Experimentally, Cs2SnCl6 (Fm-3m) has a volume of 30.77 Å³/atom (diffraction). When vacancy-ordered double perovskite Cs₂SnCl₆ is calculated with r²SCAN+rVV10, the volume per atom is 30 A^3/atom.

We ran HSE (33% exact exchange) defect energies in mass action on zinc-doped GaP with a dopant concentration of 10^18.3 cm⁻³, annealed at 625 °C after growth at 800 °C, an anion share of 0.5 and a hydrogen partial pressure of 10^−1.5 bar (remark: in holes, at the solubility limit) and found that its log10 of the doping limit in cm⁻³ is 18.96.